Simulation summary

MoRu (P-6m2, hexagonal), under 2.5 GPa | DFT-r2SCAN | change in volume: -0.838 %
GaAl2As3 (P3m1) | GFN1-xTB (tight binding) | shear modulus (Hill average): 28.54 GPa | Young's modulus (Hill average): 74.44 GPa | Poisson's ratio (Hill average): 0.304 | Vickers hardness (empirical estimate): 4.309 GPa | longitudinal speed of sound in a polycrystal: 4.857 km/s | transverse speed of sound in a polycrystal: 2.577 km/s
TiPd3Al2 (P-3m1, trigonal) | DFT-PBE (remark: doubtful: it includes the strain energy of another functional's geometry) | formation energy: -0.77 eV/atom
Mn2CrAs2O9 (Iba2) | PBE+U | volume: 15.7 Å³/atom
NaLi2Bi3S6 (C2/m), -1.5% biaxial strain in the (010) plane | PBE+D4 | hole mass (harmonic mean over directions): 1.113 m_e | energy relative to the unstrained cell: 2.913 meV/atom | mean in-plane stress, positive in tension: -1.458 GPa
hexagonal diamond tin | PET-OMat-S (machine-learned potential) | lowest optical phonon at the zone centre (negative if imaginary): 30.34 cm⁻¹
InN (indium nitride) (P-6m2, hexagonal), initial space group P-6m2 | PBE+D3(BJ) | calculated band gap: 0.00 eV [measured: InN (P63mc): band gap 0.7 eV (300 K, direct)]
GaIn3PSb2As (Pm, monoclinic) | DFT-HSE06 | calculated smallest direct gap: 0.459 eV
AlB2N3 (R32, rhombohedral), under 0.5 GPa | DFT-HSE06 | calculated smallest direct gap: 3.470 eV
fluorite-type platinum dialuminide (Fm-3m, cubic), biaxial ε∥ = +2%, (001) plane | MACE-MPA-0 (machine-learned potential) | volume: 17.7 Å³/atom [measured: unstrained PtAl2 (Fm-3m): volume 17.20 Å³/atom (diffraction)]
rutile NiF2 (P42/mnm), +3% biaxial strain in the (001) plane, other dimensions held | CHGNet 0.3.0 (machine-learned potential) (remark: without LO-TO splitting) | highest zone-center phonon: 375 cm-1
spinel CuV2S4, under 4.5 GPa | DFT (LDA) | density of states within about 0.4 eV of the Fermi level: 0.763 states/eV per atom | largest spin moment on one atom: 0.000 μB
NiSi (nickel monosilicide) (Pmmn, orthorhombic) | DFT (LDA) | formation energy: -0.48 eV/atom [measured: NiSi (Pnma): formation enthalpy -89.6 kJ/mol (298 K)]
Li6SiWTe8 (P-42m, tetragonal), biaxial ε∥ = +1.6%, (001) plane | DFT-PBE | lattice constant a: 6.778 Å | lattice constant c: 13.07 Å | density: 3.525 g/cm³ | mean distance to the nearest neighbour: 2.640 Å | shortest distance from Te to its first shell of neighbours: 2.550 Å | longest distance from Te to its first shell of neighbours: 2.869 Å
FeSi (iron monosilicide) (P6_3/mmc, hexagonal), starting from the NiAs-type structure | DFT-PBEsol | density of states within about 0.2 eV of the Fermi level: 0.903 states/eV per atom | mean Fermi velocity: 3.178 10⁵ m/s | spin polarisation near the Fermi level: 13.16 % | energy relative to the P213 structure: 179.7 meV/atom
cubic perovskite lanthanum aluminate, uniaxial strain ∥ [110]: +3%, transverse dimensions constant | MACE-MPA-0 (machine-learned potential) | energy relative to the unstrained cell: 11.07 meV/atom | uniaxial stress, positive in tension: 10.33 GPa
Cd3Hg2Zn2Te7 (R3m), +2.25% biaxial strain in the (0001) plane | DFT-PBE | volume: 35.5 Å³/atom
L10 PtPd (P4/mmm, tetragonal), -1.5% biaxial strain in (001), no Poisson relaxation | DFT-PBEsol | mean distance to the nearest neighbour: 2.710 Å | shortest distance from Pt to its first shell of neighbours: 2.710 Å | longest distance from Pt to its first shell of neighbours: 2.734 Å
La2NiSiO6 (P-1, triclinic) | DFT-r2SCAN | largest spin moment on one atom: 1.665 μB
AuAgZn2 (Fm-3m, cubic) | optB88-vdW | density of states within about 0.2 eV of the Fermi level: 0.246 states/eV per atom | mean Fermi velocity: 14.13 10⁵ m/s
WSeTe, two-dimensional (2D) nanosheet | Stillinger-Weber (force field) | lowest optical phonon at the zone centre (negative if imaginary): 130.8 cm⁻¹
HgSnSeTe (Ima2, orthorhombic), under 3 GPa | TPSS | volume: 25.5 Å³/atom
Sc3AlN4 (P4/mmm), -1.2% uniaxial strain along [110] | DFT-PBEsol | calculated band gap: 0.00 eV
HfMoN2 (P-3m1), -2% biaxial strain in the (11-20) plane | PET-MAD-S 1.6 (machine-learned potential) | energy relative to the unstrained cell: 15.49 meV/atom | mean in-plane stress, positive in tension: -11.19 GPa